Simulation summary

wurtzite aluminum arsenide by HSEsol -> net moment 0.00 μB per atom
SSe5 (C2, No. 5), temperature: 600, bands: hse06, carriers: holes, doping: 19 by AMSET without the carriers' screening of phonons (r2SCAN's bands fitted to HSE06's, with spin-orbit coupling) -> rate at which polar phonons scatter holes in the pure crystal at 600 K 42.8 per ps, Seebeck coefficient with 10¹⁹ holes per cm³ at 600 K by AMSET 502 μV/K
CdCs3GaTe4 (P212121, No. 19), temperature: 300 by Boltzmann equation in r2SCAN -> mean width of the phonons, as a share of their frequency, in r2SCAN at 300 K 10.0 %
O3SrV (C2221, No. 20) by DFT (r2SCAN) -> shear modulus 65 GPa, Young's modulus 170 GPa [measured: O3SrV (Pm-3m): shear modulus = 90 GPa, Young's modulus = 224 GPa]
InS2SbSe (R-3m, No. 166) by r2SCAN+rVV10 -> volume 24.4 Å³ per atom
Co8K5S10 (P1, No. 1) by DFT (r2SCAN) -> volume 21.0 Å³ per atom
Na4P2Zn (R-3m, No. 166) by G0W0 from r2SCAN (with r2SCAN's spin-orbit coupling added) -> computed least direct gap by G0W0 with spin-orbit coupling 2.34 eV, computed excess of the least direct gap over the band gap by G0W0 with spin-orbit coupling 0.15 eV
C2HfMo (P4/mmm, No. 123) by DFT (r2SCAN) -> net moment 0.00 μB per atom
C3Lu4 (I-43d, No. 220) by hybrid DFT (HSE06) -> computed least direct gap 1.21 eV, computed band gap with spin-orbit coupling 1.19 eV
KSbSn (R3m, No. 160), temperature: 600, bands: hse06, carriers: electrons, doping: 19 by phonons at Γ and the response to a field (r2SCAN) -> static permittivity, as AMSET was given it 11.8, polar phonon's effective energy 16 meV
In2S3TeZn (P2/m, No. 10) by G0W0 with spin-orbit coupling -> computed band gap 1.90 eV
AlLiO6Te2 (R3, No. 146) by HSE06+D3 -> computed band gap 4.55 eV
FeO6V2 (C2/c, No. 15) by r2SCANh -> largest atomic moment 3.50 μB, magnetisation 0.00 T, lead of parallel spins over the best other order -4 meV per magnetic atom
Fe3Na6O16P4 (P-1, No. 2) by HSE06, on the structure from r2SCAN+U, of the electrons alone, at long wavelengths -> refractive index 1.641, birefringence 0.020
Be2GeP4Sn (I-4, No. 82) by HSE06 with spin-orbit coupling where it matters, averaged at 300 K, over all directions -> mean hole mass in HSE06 0.40 mₑ
Mg2Ti3O8 (P-1), (023) surface by DFT (r2SCAN) -> surface energy 1.20 J/m²